Formula & Symmetry & System & Theory & Remark & Result & experiment \\
\hline
GeSi$_{3}$ & #115 & - & PET-OMAD-S (machine-learned potential) & without LO-TO splitting & highest optical phonon frequency at Γ 483 cm^-1 & Si0.75Ge0.25 (diamond-type random alloy, Fd-3m): highest zone-centre phonon 502 cm⁻¹ (film, 300 K, Raman scattering) \\
Sn2SSe2Te & P3m1 & at 2 GPa & PBE+D3(BJ) & - & a-axis lattice constant 3.772 angstrom; c lattice constant 11.98 angstrom; mass density 6.244 g/cm3; mean distance to the closest neighbouring atom 2.763 angstrom; d$_{min}$(S–first shell) 2.625 angstrom; d$_{max}$ from S to its first coordination shell 2.625 angstrom & - \\
Cd$_{2}$S$_{3}$SeZn$_{2}$ & #156 & biaxial ε$_{∥}$ = -1.5%, (0001) plane & PBEsol & - & relative change in the (0001) interplanar spacing 1.145 % & - \\
Ta2Nb2MoWN6 & P-6 & - & r2SCAN+rVV10 & - & density of states within about 0.4 eV of the Fermi energy 0.387 states/eV per atom & - \\
IMgPZn & #156 & - & PBE & - & calculated band-gap energy 0.8 eV & - \\
K$_{2}$NbO$_{6}$Ta & #225 & - & PBEsol & - & cell volume per atom 13 Å³ per atom & - \\
Ge$_{2}$NiRu & #4 & - & PBE & doubtful & density of states within about 0.2 eV of the Fermi energy 0.210 states/eV per atom & - \\
Al$_{4}$HgMgO$_{8}$ & #216 & - & PBEsol & - & electron band mass 0.29 m_e & - \\
simple cubic As & - & - & PBE & - & cell volume per atom 20 Å³ per atom & As (R-3m): volume 21.53 Å³/atom (diffraction) \\
Co$_{2}$PdV & #166 & - & PBE & - & a-axis lattice constant 5.227 angstrom; c lattice constant 18.74 angstrom & - \\
As$_{2}$K$_{2}$PbZn & #187 & - & HSEsol & - & calculated band-gap energy 0.0 eV & - \\
Rb2Sn2Cl3I3 & Pmmm & at 0.5 GPa & PBE & - & cell volume per atom 41 Å³ per atom & - \\
CsF$_{13}$P$_{4}$ & #82 & - & PBEsol & - & formation energy from the elements -2.4 eV/atom & - \\
hcp Hf & #194 & - & LDA & - & basal-plane ρλ 15.05 10⁻¹⁶ Ω m²; ρ × λ parallel to the c axis 11.26 10⁻¹⁶ Ω m² & - \\
Pb5Zn3S7Se & P3m1 & - & PET-OMat-S (machine-learned potential) & - & cell volume per atom 29 Å³ per atom & - \\
Cu2ZnSnS4 & I-42m & - & HSE06 & - & calculated lowest direct band-gap energy E$_{dir}$ 1.195 eV & - \\